HSE06 hybrid DFT run on ordered In0.5Al0.5Se (Cc) finished: theoretical bandgap energy = 1.75 eV
DFT-LDA run on Nb4N4S3O (P1) (remark: doubtful: the cell and its end members may not have kept one structure) finished: excess enthalpy over a mechanical mixture of P21/c NbNO and P21/c NbNS = 80.39 meV/atom
DD-RSH-CAM run on LaAgMo2O8 (I-4), +3% biaxial strain in the (001) plane finished: theoretical bandgap energy = 5.57 eV
B3LYP+SOC run on BeZnSeTe (R3m) finished: theoretical minimum direct energy gap = 2.026 eV
PET-MAD-S 1.6 (machine-learned potential) run on Na2CuBi (Cmcm) finished: formation energy from the elements = -0.26 eV/atom
DFT (PBEsol) run on FrLi3S2 (P-3m1) finished: hole effective mass (harmonic mean over directions) = 2.424 m_e, G_Hill = 4.14 GPa, Young's modulus (Voigt–Reuss–Hill average) = 10.68 GPa, C11 = 16.13 GPa, C12 = 7.98 GPa
DFT-LDA run on VMoSi2 (Pmm2) finished: V/N = 13.5 A^3/atom
BEEF-vdW run on SnGe5Se5Te (P3m1), 1 GPa finished: theoretical bandgap energy = 0.52 eV
EV93 run on ordered CdS0.625Te0.375 (P3m1) finished: CBM effective mass = 0.16 m_e
DFT-LDA run on Ba2SrY (Pmmm) finished: lowest zone-center optical phonon frequency (negative if imaginary) = 27.85 1/cm
PET-OMat-S (machine-learned potential) run on Sc2InN3 (Pmmm) finished: formation energy from the elements = -1.19 eV/atom
DFT (PBEsol) run on V2PdSi2 (Immm) finished: elastic Debye temperature θD = 479.3 K
HSE06 hybrid DFT run on CaIn4Sb2 (R-3m) finished: V/N = 28.1 A^3/atom
vdW-DF3-opt2 run on ordered Sn0.25Si0.75 (Pmn21) finished: formation energy from the elements = 0.12 eV/atom
r2SCAN+rVV10 run on Sc3C (R-3c) finished: theoretical bandgap energy = 0.00 eV
HSE06 hybrid DFT run on WC-type MoN (P-6m2) finished: V/N = 9.9 A^3/atom; vs expt.: MoN (P63mc): volume 10.01 Å³/atom (diffraction)